1. Sc8Fe2In3Ga3 [I4/mmm]: r²SCAN+rVV10 mean atomic volume 18.8 Å³/atom
2. AgAu3Al2 [Amm2]: DFT (PBEsol) mean atomic volume 16.1 Å³/atom
3. CoNi2Ir [P4/mmm]: PET-OMat-S (machine-learned potential) mean atomic volume 11.9 Å³/atom
4. Ru4Co5Ir3 [C2]: DFT (PBEsol) mean atomic volume 12.2 Å³/atom
5. TiCoSi [P-62m]: SevenNet-0 (machine-learned potential) mean atomic volume 13.0 Å³/atom
6. ordered Cd0.25Zn0.75Se [I-42m]: HSEsol mean atomic volume 23.6 Å³/atom
7. YSc2Cu [Cmcm]: r2SCAN meta-GGA mean atomic volume 23.2 Å³/atom
8. La3YTe4O4 [C2]: SevenNet-0 (machine-learned potential) mean atomic volume 23.3 Å³/atom
9. LiCu2TaS4 [P-42m]: DFT (PBEsol) mean atomic volume 22.2 Å³/atom
10. FeCoPt2 [I4/mmm]: DFT (PBEsol) mean atomic volume 13.2 Å³/atom
11. Ca4MgIn3 [R-3m]: r2SCAN meta-GGA mean atomic volume 28.7 Å³/atom
12. CaScMg4Cu4 [P-1]: DFT (PBEsol) mean atomic volume 19.5 Å³/atom
13. CsRbI2Cl12 [R-3m]: HSE06 hybrid DFT mean atomic volume 34.2 Å³/atom
14. BeCdZnTe3 [P3m1]: PET-MAD-S 1.6 (machine-learned potential) mean atomic volume 28.6 Å³/atom
15. D019 WIr3 [P63/mmc]: r2SCAN meta-GGA mean atomic volume 14.4 Å³/atom; vs observed: volume 14.35 Å³/atom (diffraction)
16. Ge3SeTe2 [P3m1]: PET-MAD-S 1.6 (machine-learned potential) mean atomic volume 26.4 Å³/atom